Task: estimate the PBEsol+U result for ordered Zr₀.₂₅Ti₀.₇₅O₂ [Cm, monoclinic].
Answer: computed widest gap near the Fermi level 2.689 eV and computed gap between filled and empty levels 2.689 eV

Task: estimate the PBE result for a neutral Zn-on-Hg antisite in Mg2HgZnO4 [Amm2] (32-atom cell).
Answer: computed widest gap near the Fermi level 0.888 eV and computed gap between filled and empty levels 0.888 eV

Q: What does HSE06@PBE give for a neutral tantalum-on-niobium antisite (Ta(Nb)) in ordered BTa₀.₅Nb₀.₅O₄ [I-4m2, tetragonal] (cell size N_atoms = 48)?
A: The computed widest gap near the Fermi level is 5.003 eV and the computed gap between filled and empty levels is 5.003 eV.

In experiments on HfO2 (amorphous), the band gap is 5.7 eV (electron energy loss spectroscopy).
Q: What does PBEsol give for tetragonal hafnium oxide?
A: The computed widest gap near the Fermi level is 4.570 eV and the computed gap between filled and empty levels is 4.570 eV.

Task: estimate the rev-vdW-DF2 result for substitutional gallium on the aluminum site (Ga(Al)) in ordered Sc₀.₅Al₀.₅N [C2/m, monoclinic] (+1% (001) biaxial strain ({311} of the parent cubic lattice), 1 out of 8 replaced).
Answer: computed widest gap near the Fermi level 0.811 eV and computed gap between filled and empty levels 0.811 eV

Q: What does PBEsol0 give for GeSi2N4 [I-42d]?
A: The computed widest gap near the Fermi level is 5.353 eV and the computed gap between filled and empty levels is 5.353 eV.

Q: What does revPBE give for substitutional zinc on the copper site (Zn(Cu)) in Cu2 In1 O4 Sc1 [P-3m1, trigonal] (doped with 12.5% zinc)?
A: The computed widest gap near the Fermi level is 0.500 eV and the computed gap between filled and empty levels is 0.000 eV.

Q: What does PBEsol give for Ga2AlSb3 [Cm]?
A: The computed widest gap near the Fermi level is 0.442 eV and the computed gap between filled and empty levels is 0.442 eV.

Experimentally, WMoS2Se2 (alloy, P63/mmc) has an optical gap of 1.74 eV (nanostructure, UV-Vis absorbance).
Task: estimate the PBE+D3(BJ) result for WMoS2Se2 [P3m1].
Answer: computed widest gap near the Fermi level 0.637 eV and computed gap between filled and empty levels 0.637 eV

Measurements on ZnAl2Se4 (I-4) find a band gap of 3.52 eV (13 K, optical energy gap).
Task: estimate the HSE06@PBE result for defect chalcopyrite zinc aluminum selenide.
Answer: computed widest gap near the Fermi level 3.028 eV and computed gap between filled and empty levels 3.028 eV

Task: estimate the LAK result for a neutral missing antimony atom (v(Sb)) (site 2 of 2) in ordered InP₀.₂₅Sb₀.₇₅ [Pmm2, orthorhombic] (cell size N_atoms = 32) (remark: doubtful: the moment doesn't fit the electron count, so bands are partly filled on this k-mesh).
Answer: computed widest gap near the Fermi level 0.524 eV and computed gap between filled and empty levels 0.000 eV

Task: estimate the r²SCAN+D3(BJ) result for BiSbSTe2 [R3m].
Answer: computed widest gap near the Fermi level 0.440 eV and computed gap between filled and empty levels 0.440 eV

Task: estimate the HSE03 result for an isolated sheet of Bi1 Br4 O4 Sb3.
Answer: computed widest gap near the Fermi level 2.390 eV and computed gap between filled and empty levels 2.390 eV

Task: estimate the HSE06 result for substitutional phosphorus on the tellurium site (P(Te)) in ordered W₀.₅Mo₀.₅Se₁.₅Te₀.₅ [P3m1, trigonal] (substituted fraction x = 1/4).
Answer: computed widest gap near the Fermi level 0.782 eV and computed gap between filled and empty levels 0.000 eV

Task: estimate the HSE06@PBE result for a neutral silicon-on-germanium antisite (Si(Ge)) in ordered Ge₁.₅Si₁.₅N₄ [P-6, hexagonal] (cell size N_atoms = 42).
Answer: computed widest gap near the Fermi level 4.785 eV and computed gap between filled and empty levels 4.785 eV

Task: estimate the HSE06@PBE result for Mg3Zn5O8 [Amm2].
Answer: computed widest gap near the Fermi level 3.366 eV and computed gap between filled and empty levels 3.366 eV

Q: What does HSE03 give for substitutional mercury on the indium site (Hg(In)) (site 2 of 2) in Al1 Ga1 In2 N6 Sc2 [Pmm2, orthorhombic] (substituted fraction x = 1/4) (remark: doubtful: the moment doesn't fit the electron count, so bands are partly filled on this k-mesh)?
A: The computed widest gap near the Fermi level is 1.398 eV, the computed gap between filled and empty levels is 0.000 eV, the net spin moment of the cell is 0.747 μB and the largest spin moment on one atom is 0.102 μB.

In experiments on undoped GeO2 (rutile, P42/mnm), the optical gap is 5.35 eV (direct-allowed transition).
Q: What does HSE06@PBE give for substitutional silicon on the germanium site (Si(Ge)) in alpha-cristobalite germanium dioxide (substituted fraction x = 1/8)?
A: The computed widest gap near the Fermi level is 5.511 eV and the computed gap between filled and empty levels is 5.511 eV.

Measurements on Cr1 Li1 S2 (phase not stated) find an ordered moment of 2.26 μB (for Cr, 4.2 K).
Q: What does r²SCANh give for Cr1 Li1 S2 [C2/m, monoclinic]?
A: The computed widest gap near the Fermi level is 2.138 eV, the computed gap between filled and empty levels is 2.138 eV and the largest spin moment on one atom is 2.937 μB.

In experiments on In0.5Al0.5P (alloy, F-43m), the smallest direct gap is 2.61 eV (film, 6e+17 carriers per cm³, p-type cladding layer in laser structure, photoreflectance).
Q: What does PBEsol0 give for CuPt-type In₀.₅Al₀.₅P?
A: The computed widest gap near the Fermi level is 2.640 eV and the computed gap between filled and empty levels is 2.640 eV.

Q: What does rev-vdW-DF2 give for a neutral bismuth-on-tellurium antisite (Bi(Te)) (site 7 of 9) in a sheet of Bi5 Sb1 Te9 (cell size N_atoms = 30)?
A: The computed widest gap near the Fermi level is 0.719 eV and the computed gap between filled and empty levels is 0.000 eV.

In experiments on AlN (P63mc), the band gap is 6.2 eV (2H, 300 K).
Task: estimate the TPSS result for aluminum nitride.
Answer: computed widest gap near the Fermi level 4.351 eV and computed gap between filled and empty levels 4.351 eV

In experiments on undoped MgTe (β, wurtzite, P63mc), the band gap is 3.49 eV (direct).
Q: What does PBE give for a neutral copper interstitial (Cuᵢ) in wurtzite magnesium telluride (36-atom supercell at -0.75% (0001) epitaxial strain) (remark: doubtful: the moment doesn't fit the electron count, so bands are partly filled on this k-mesh)?
A: The computed widest gap near the Fermi level is 1.626 eV and the computed gap between filled and empty levels is 0.000 eV.

Task: estimate the HSE06@PBE result for a neutral missing oxygen atom (v(O)) (site 2 of 2) in ordered Hf₀.₅Zr₀.₅GeO₄ [C2, monoclinic] (cell size N_atoms = 24).
Answer: computed widest gap near the Fermi level 4.021 eV and computed gap between filled and empty levels 4.021 eV